First-principles data

InGaAlP3 in #107 (on the lattice of InGaAlAs3) was studied in DFT (PBEsol), where its mean density of states in a window of roughly ±0.2 eV centred on E_F equals 0.343 states/eV per atom. ZrNi2Si2 in #139 (+2% biaxial strain in the (100) plane) was studied in DFT (PBEsol), where its average volume per atom equals 13.7 Å³ per atom. Experimentally, unstrained ZrNi2Si2 (I4/mmm) has a volume of 13.61 Å³/atom (diffraction). Mo3Si5Ge in #5 was studied in DFT (PBEsol), where its lowest zone-center optical phonon frequency (negative if imaginary) equals 166.4 cm^-1. Within DFT (r2SCAN), Ta6FeSb2 in #189 is found to have an elastic stiffness constant C33 of 265.2 GPa, an elastic stiffness constant C44 of 73.97 GPa, a ν_VRH of 0.331, a polycrystalline P-wave velocity of 4.542 km/s, a speed of sound (shear waves, polycrystal) of 2.283 km/s and a Debye characteristic temperature from elastic data of 291.3 K. anhydrous copper nitroprusside (FeCuC5N6O) was studied in PBEsol+SOC, where its magnetic moment per atom equals 0.07 μ_B/atom. tungsten(IV) selenide in #187 was studied in DFT (r2SCAN), where its theoretical band gap equals 1.51 eV. In the lab, WSe2 (P-6m2) shows an optical gap of 1.74 eV (film, 1 layer, 12 K, micro-photoluminescence). Within DFT (PBEsol), MnCuGa2 in #123 is found to have an elastic stiffness constant C12 of 58.08 GPa, an elastic stiffness constant C13 of 116.2 GPa, an elastic stiffness constant C33 of 171.6 GPa, an elastic stiffness constant C44 of 50.17 GPa, a largest single-site spin moment (m_max) of 2.353 μB and a magnetocrystalline anisotropy energy (positive for an easy axis) of 0.080 meV/atom. Within PET-OMAD-S+D3(BJ) (machine-learned potential), δ-gallium monoselenide in #186 (+1.2% shear strain between [11-20] and [0001]) is found to have a strain energy of 0.132 meV/atom and a τ of 0.152 GPa. Within hybrid DFT (HSE06), Ca7Bi3O2 in #139 (+0.8% biaxial strain in the (001) plane) is found to have a mean density of states in a window of roughly ±0.4 eV centred on E_F of 0.340 states/eV per atom, a strain energy of 0.838 meV/atom and a mean biaxial stress (tension positive) of 0.618 GPa. Ni2Pd4Cu3Al3 in #156 was studied in SevenNet-l3i5 (machine-learned potential), where its average volume per atom equals 13.4 Å³ per atom. Within rVV10, Nb2WReS8 in #6 is found to have a formation energy from the elements of -1.01 eV/atom. Within rev-vdW-DF2, SnTi2Se6 in #12 is found to have a formation energy from the elements of -0.83 eV/atom.